First-principles data

Task: estimate the r²SCAN result for In₂Mg₂O₅ (C2/m) (remark: doubtful: it includes the strain energy of another functional's geometry).
Answer: formation energy -2.28 eV per atom

Q: What does GGA-PBE give for LuYSi₂O₇ (C2) (uniaxial strain ε = +0.8% along [001])?
A: The calculated band gap is 4.89 eV.

Task: estimate the MACE-MPA-0 (machine-learned potential) result for PdCdMg₄As₄ (Pm).
Answer: shear modulus (Hill average) 13.42 GPa, Young's modulus (Hill average) 37.27 GPa, Poisson's ratio (Hill average) 0.389, longitudinal speed of sound in a polycrystal 3.898 km/s, transverse speed of sound in a polycrystal 1.663 km/s and elastic Debye temperature 202.6 K

Task: estimate the BLYP+D3 result for CdZnSeTe (Pmm2).
Answer: volume 29.1 Å³ per atom

Q: What does GGA-PBE give for MgCdTe₂ (P3m1)?
A: The mean electron effective mass is 0.11 electron masses.

Task: estimate the GGA-PBE result for InN.
Answer: shear modulus (Hill average) 52.45 GPa, Young's modulus (Hill average) 137.4 GPa, elastic constant C11 197.1 GPa, elastic constant C12 91.82 GPa, elastic constant C13 75.03 GPa and elastic constant C33 205.4 GPa
When it is measured, the C12 is 104 GPa (298 K). When InN (P63mc) is measured, the C11 is 225 GPa (film, grazing-incidence inelastic x-ray scattering), the C13 is 108 GPa (film, grazing-incidence inelastic x-ray scattering) and the C33 is 265 GPa (film, grazing-incidence inelastic x-ray scattering).

Q: What does LAK give for Fe₄P (Pm3̄m)?
A: The net magnetic moment is 2.17 μB per atom.

Task: estimate the MACE-MPA-0 (machine-learned potential) result for Co2Ag (P4/mmm).
Answer: lowest optical phonon at the zone centre (negative if imaginary) -122.6 cm⁻¹

Q: What does r²SCAN give for B2 ZnAu (Pm3̄m)?
A: The density of states within about 0.2 eV of the Fermi level is 0.225 states/eV per atom and the mean Fermi velocity is 15.88 10⁵ m/s.

Task: estimate the PET-OMAD-S+D3(BJ) (machine-learned potential) result for MgGeO₃ (P4mm).
Answer: volume 11.1 Å³ per atom
Experiment gives MgGeO3 (C2/c) a volume of 10.88 Å³/atom (293 K, diffraction).

Q: What does PET-MAD-S 1.6 (machine-learned potential) give for CdSb₄ (P2₁/c)?
A: The volume is 32.7 Å³ per atom.

Q: What does r²SCAN give for TaY₃O₇ (Cmme)?
A: The calculated smallest direct gap is 2.580 eV.